Calculated properties

formula & symmetry & case & experimental value & theory & remark & result \\
\hline
BaSr2Ru3O9 & R3m & - & - & DFT-r2SCAN & - & V/N 13 Å3/atom \\
hexagonal Mn2Te3 & P63/mcm & (10-11) surface plane, 8.1 Å thick & - & HLE17 & - & total magnetic moment per atom 1.5 μB per atom \\
orthorhombic V2Hf2SiGe & Cmcm & - & - & DFT (LDA) & - & DOS within ~0.4 eV of E_F 0.601 states/eV per atom \\
hexagonal TiAlSiN & P63mc & (10-10) surface plane, 7.4 Å thick & - & PET-OMAD-S (machine-learned potential) & doubtful: the cells may differ in a second way, such as a distortion that only some of them made, so their differences needn't come from the stated change & surface formation energy 1.5 J/m^2 \\
monoclinic Sn3Ba2O8 & C2/m & (110) surface plane, 17.1 Å thick & - & DFT (LDA) & - & valence band maximum below the vacuum level 5.2 eV \\
Sr2SnO4 & P42/ncm & V substituting for Sn, 1 in 4 & undoped Sr2SnO4 (Cmce): optical gap = 4.6 eV (roughly, at an unstated temperature, by optical absorption) & DD-RSH-CAM & doubtful & calculated largest gap near E_F 6.122 eV \\
Bi3Te2S & P-3m1 & Se substituting for Te (6-fold site), 25% Se & - & B3PW91 & doubtful & calculated largest gap near E_F 0.520 eV; calculated ε(lowest unoccupied) − ε(highest occupied) 0.520 eV \\
phi-AgIn2 & I4/mcm & Ga substituting for Ag, 1 in 8 & - & r2SCAN+rVV10 & - & DOS within ~0.4 eV of E_F 0.342 states/eV per atom \\
hexagonal ZnZr5Sb3 & P63/mcm & - & a = 8.555, c = 5.82 Å (Hf5Sn3Cu type) & DFT-r2SCAN & - & lattice constant a 8.638 Å; lattice constant c 5.850 Å \\
tetragonal Sn2GeSi & I-42d & (110) surface plane, H-terminated 4.3 Å slab & - & HISS & - & calculated band-gap energy 2.7 eV \\
orthorhombic Cu5Ge & Cmmm & - & - & AM05 & - & DOS within ~0.4 eV of E_F 0.318 states/eV per atom \\
monoclinic Sn3Ti2Se10 & C2/m & ultrathin sheet, thickness of 2 layers & - & DFT (LDA) & doubtful: the cells may differ in a second way, such as a distortion that only some of them made, so their differences needn't come from the stated change & DOS within ~0.2 eV of E_F 0.279 states/eV per atom \\
orthorhombic AlGa2PAs2 & Imm2 & (010) surface plane, 17.8 Å thick & - & DFT-PBEsol & - & calculated smallest direct gap 1.389 eV \\
cubic PdRhScMg & F-43m & (110) surface plane, 6.7 Å thick & - & DFT-r2SCAN & - & mean nearest-neighbour (NN) spacing 2.681 Å; film thickness (nucleus to nucleus) 4.837 Å; smallest interatomic separation 2.608 Å \\
cubic IrCa6Sr2 & Fm-3m & (111) surface plane, 13.0 Å thick & - & DFT-r2SCAN & - & work function φ 2.7 eV \\
orthorhombic TiTe5 & Cmcm & ultrathin sheet, 1 monolayer & - & HSE06+D3(BJ) & - & DOS within ~0.2 eV of E_F 0.073 states/eV per atom \\
orthorhombic Pt2GeSi & Pmma & (100) surface plane, 9.8 Å thick & - & DFT-PBEsol & - & surface formation energy 0.8 J/m^2 \\
Sc2Rh4ZnSn & R-3m & (10-10) surface, 5.1 Å film & - & vdW-DF & - & calculated band-gap energy 0.0 eV \\
orthorhombic RhAgF4 & Cmmm & Pd substitutional on Rh, 12.5% Pd doping & - & DD-r2SCANH & - & calculated ε(lowest unoccupied) − ε(highest occupied) 1.787 eV; total spin moment per cell 1 μB; largest local spin magnetic moment μ_spin 0.861 μB \\
V5Se4 & I4/m & (101) surface, 9.2 Å film & - & r2SCAN+SOC & doubtful: the cells may differ in a second way, such as a distortion that only some of them made, so their differences needn't come from the stated change & work function φ 4.3 eV \\
trigonal SnIn4Ag3 & P3m1 & Pb substitutional on In (next to 3 Ag and 9 In), on 1 of 16 sublattice sites & - & DFT-PBEsol & - & energy of substitution 0.3 eV \\
tetragonal CoCaSi & P4/nmm & (100) surface plane, 9.7 Å thick & - & r2SCAN+rVV10 & - & work function φ 3.4 eV \\
LiCdHgGaTe4 & I-4 & - & - & WC & doubtful: it includes the strain energy of another functional's geometry & ΔH_f -0.4 eV per atom \\
trigonal Ni3CoFe2 & P-3m1 & - & - & DFT-r2SCAN & - & ΔH_f 0.0 eV per atom \\